Task: estimate the OFR2, Reuss's bound, as under hydrostatic pressure result for tellurantimony (Sb2Te3).
Answer: bulk elastic modulus 17 GPa
In the lab, Sb2Te3 (R-3m) shows a bulk modulus of 44.8 GPa (single crystal).

Task: estimate the r2SCAN with its own U and V result for Ruddlesden-Popper Ba3Zr2S7 [P4_2/mnm, No. 136] (based on the r²SCAN-rVV10 crystal structure).
Answer: computed E_gap 1.89 eV
In experiments on Ba3Zr2S7 (P42/mnm), the band gap is 1.28 eV (single crystal, 295 K, photoluminescence peak).

Task: estimate the r2SCAN result for Zn3As2 [P4_2/nmc, No. 137].
Answer: formation energy -0.22 eV per atom
Experiment gives it a formation enthalpy of -136 kJ/mol.

Q: What does r2SCAN give for sigma-Ta2Al?
A: The mean atomic volume is 16.9 Å3/atom.

Q: What does revPBE+D3 give for MgO [Fm-3m]?
A: The highest Γ-point phonon frequency including LO-TO splitting is 713 cm-1 and the LO phonon frequency at Γ is 713 cm-1.
Experiment gives MgO (Fm-3m) a zone-centre LO phonon of 718 cm⁻¹ (cubic, 298 K).

Q: What does BLYP give for ICl [P21/c] (remark: it relaxed far from the starting structure)?
A: The mean atomic volume is 147.6 Å3/atom.
Experiment gives it a volume of 35.72 Å³/atom (diffraction).

Q: What does vdW-DF2 give for LuMnO3 [P6_3cm, No. 185]?
A: The c33 is 306 GPa, the c44 is 91.1 GPa and the c66 is 55.4 GPa.

Task: estimate the HSE06+D3 result for LaIr3 [R-3m, No. 166].
Answer: formation energy -0.57 eV per atom

Task: estimate the PBE+D3 result for Zr5Ge3 [P6_3/mcm, No. 193].
Answer: magnetic moment per atom 0.00 μB/atom

Task: estimate the r2SCAN+rVV10 result for CsYZnSe3 [Cmcm, No. 63].
Answer: a 4.129 Å, unit-cell parameter b 15.784 Å and c 10.908 Å
Experimentally, CsYZnSe3 (Cmcm) has a = 4.141, b = 15.815, c = 10.928 Å (153 K, diffraction, on the paper's own axes).

Q: What does HSE06 give for tetragonal CsAuI3 perovskite?
A: The computed E_g (direct) is 1.43 eV.
In the lab, it shows an optical gap of 1.31 eV (distorted perovskite, optical reflectivity).

Q: What does revPBE give for perovskite YFeO3?
A: The formation energy is -2.28 eV per atom.